r2SCAN-L predicts that a (110)-oriented film of NbPd2Pt4 (thickness ≈ 11 Å, indices referred to the ordered cell) has a calculated energy band gap of 0.00 eV. r2SCAN+D3(BJ) predicts that IrPS3Se [C2/m] has a hole eff. mass (directional harmonic avg.) of 1.010 m₀. PBEsol predicts that Na2PSe3 [#64] has a unit-cell parameter a of 11.68 Å, a unit cell dimension b of 13.12 Å and a c of 7.965 Å. Experiment gives it a = 11.836, b = 13.311, c = 8.061 Å (on the paper's own axes). PBEsol gives a (110)-oriented CoMoNb2 surface [#225] (8.8-Å-thick slab) an average nearest-neighbour interatomic distance of 2.604 Å, a slab thickness between the outermost nuclei of 6.565 Å and a shortest interatomic distance of 2.507 Å. r2SCAN gives a (101)-oriented FeHf4Si surface [#124] (6.1-Å-thick slab) a calculated energy band gap of 0.00 eV. r2SCAN gives Ru incorporated on the Ti sublattice (Ru(Ti)) in gamma-AlTi (with 25% ruthenium) a unit-cell parameter a of 2.733 Å, a c of 4.105 Å, a doped-site bond distance d_avg, averaged over the 12 nearest neighbours of 2.790 Å and a change in average atomic volume of -4.513 %. HSE03 gives Co substituting for Au in Au [Im-3m] (6.25% Co) a density of states N(E) averaged over approximately E_F ± 0.4 eV of 0.268 states/eV per atom, an electron spin polarization in an energy window around E_F of -4.14 %, a total magnetization of the cell of 2.235 Bohr magnetons and a largest atomic spin magnetic moment of 2.135 Bohr magnetons. LDA gives S incorporated on the I sublattice (S(I)) in BrFILa [#160] (1/7 substitution) (remark: doubtful: it includes the strain energy of another functional's geometry) an energy of substitution of 2.48 eV.